DFT results

| compound | space group | functional | result | experiment |
|---|---|---|---|---|
| B1 O8 P1 Pb4 | P2$_{1}$/c | r²SCAN | energy above the convex hull 0.0 meV/atom; cohesive energy per atom 5.01 eV/atom; mass per unit volume 7.72 g/cm³; heat of formation with spin-orbit effects included -1.809 eV/atom | - |
| Br6 Rb2 Si1 | Fm-3m | r²SCAN+rVV10 | average Bader volume of Rb 27.4 Å³; average Bader volume of Si 6.5 Å³; average Bader volume of Br 35.2 Å³ | - |
| Sr2GaTiO6 | Fm-3m | r²SCAN | strontium 4d density of states at the Fermi energy per eV per strontium atom 0.035; gallium 4s density of states at the Fermi energy per eV per gallium atom 0.00; gallium 4p density of states at the Fermi energy per eV per gallium atom 0.010; titanium 3d density of states at the Fermi energy per eV per titanium atom 0.015; oxygen 2p density of states at the Fermi energy per eV per oxygen atom 0.65 | - |
| VPd4Au | Pmmm | r²SCAN | cell volume per atom 15.1 A^3/atom | - |
| LaPt3Si | I4mm | r²SCAN | real permittivity ε′ at 633 nm 1.4; imaginary part of the dielectric constant at a wavelength of 633 nm 18 | - |
| CaCu2S2 | Pnma | r²SCAN | calculated band gap E$_{g}$ 1.21 eV | - |
| F1 O3 Ti1 Y1 | C2/m | r²SCAN | Pugh ratio (K/G) 2.17; v$_{l}$ 6.00 km/s; transverse speed of sound 3.20 km/s; mean sound speed 3.58 km/s; T$_{D}$ 447 K; κ$_{ph}$,min 1.2 W/mK | - |
| Al5 Ga1 Mn4 | C2/m | r²SCAN | bulk modulus B 92 GPa | - |
| Mn1 O12 P4 | P2$_{1}$ | r²SCAN+U | single-crystal elastic constant C11 109 GPa; single-crystal elastic constant C12 26.8 GPa; single-crystal elastic constant C13 21.6 GPa; single-crystal elastic constant C22 110 GPa; single-crystal elastic constant C23 3.4 GPa; single-crystal elastic constant C33 38.0 GPa | - |
| Al1 C1 In1 Sc2 | P4/mmm | r²SCAN | cell volume per atom 17.0 A^3/atom | - |
| Ta1 Te2 | Pnma | HSE | calculated band gap E$_{g}$ 0.00 eV | Ta1 Te2 (C2/m): band gap = 0 eV (metallic, no gap) |
| Mn3 Nb1 O8 | Cc | r²SCAN+U | closest Mn–O contact distance 1.84 Å; closest Nb–O contact distance 1.89 Å | - |